With rev-vdW-DF2, we obtain for Sn₂Ge₂SSe₃ [#6] (+2.4% uniaxial strain along [100], other dimensions held) an energy relative to the unstrained cell of 1.383 meV/atom and a uniaxial stress, positive in tension of 0.837 GPa.

Calculations on lithium bromide (Li₂Br₃) [#167] with WC yield a formation energy of -1.3 eV/atom.

Calculations on IrPtNi6Si8 [Pm] (-1.2% biaxial strain in the (001) plane) with DFT-PBEsol yield a density of states within about 0.4 eV of the Fermi level of 0.283 states/eV per atom, an energy relative to the unstrained cell of 3.715 meV/atom and a mean in-plane stress, positive in tension of -3.887 GPa.

With GFN1-xTB (tight binding), we obtain for Ge3C [P-6m2] a bulk modulus of 76 GPa.

Calculations on brownmillerite In₂Ba₂O₅ with DFT-PBE yield a formation energy of -2.1 eV/atom.

Calculations on a nanosheet of W₂S₃Se (+1.5% uniaxial strain along a shortest lattice vector) with PET-OMat-S (machine-learned potential) yield an energy relative to the unstrained cell of 2.482 meV/atom and a uniaxial stress, positive in tension of 1.748 N/m.

With GW (G0W0 from PBE), we obtain for zirconium oxide (ZrO₂) [#137] (+2% uniaxial strain along [001]) a theoretical smallest direct gap of 5.717 eV. In the lab, ZrO2 (tetragonal, P42/nmc) shows a smallest direct gap of 5.87 eV (film, nanostructure, 5 nm layers in Al2O3 nanolaminate, Al2O3 absorption subtracted, optical transmission and reflection).

Calculations on intermetallic MgAgZn₂ [#225] with DFT-PBEsol yield a volume of 16 Å³/atom.

Calculations on Ga₃Sc₂BN₆ [#8] with PET-OMat-S (machine-learned potential) yield a lowest optical phonon at the zone centre (negative if imaginary) of -392.4 cm⁻¹.

Calculations on barium strontium tin oxide (BaSr₂Sn₃O₉) [#123] with DFT-r2SCAN (remark: doubtful) yield a theoretical band gap of 1.9 eV.

With DFT-PBE, we obtain for vanadium nitride (VN) [#225] an elastic constant C44 of 126.6 GPa, a Poisson's ratio (Hill average) of 0.284, a longitudinal speed of sound in a polycrystal of 9.232 km/s, a transverse speed of sound in a polycrystal of 5.072 km/s and an elastic Debye temperature of 817.4 K. In the lab, it shows a Debye temperature of 420 K (B1, calorimetric, computed per mole of metal atoms only, low-temperature specific heat). In the lab, VN (Fm-3m) shows a Poisson's ratio of 0.256 (film, VRH average of measured elastic constants). In the lab, VN (cubic, Fm-3m) shows a C44 of 138 GPa (epitaxial single-crystal film on MgO(001), 1.2 um thick, SAW velocity directional variation).

With Stillinger-Weber (force field), we obtain for HgCd₃STe₃ [#156] a shear modulus (Hill average) of 21.27 GPa, a Young's modulus (Hill average) of 55.37 GPa, an elastic constant C11 of 76.12 GPa, an elastic constant C12 of 33.06 GPa, an elastic constant C13 of 29.78 GPa and an elastic constant C33 of 81.34 GPa.

Calculations on pyrochlore Ta₂Cd₂O₇ with DFT-PBE (remark: doubtful) yield a hole mass (harmonic mean over directions) of 1.649 m_e.

With DFT-PBEsol, we obtain for intermetallic OsFe₂Pt [#123] a density of 16.04 g/cm³, a mean distance to the nearest neighbour of 2.597 Å, a lattice constant a of 3.827 Å, a lattice constant c of 3.513 Å and a mean distance from the Os site to its 12 nearest neighbours of 2.634 Å.

Calculations on silver cadmium titanium oxide (Ag₂CdTiO₄) [#164] with MACE-MPA-0 (machine-learned potential) yield a volume of 14 Å³/atom.

Calculations on SnCs₂ClI₅ [#107] with DFT-PBE yield a volume of 47 Å³/atom.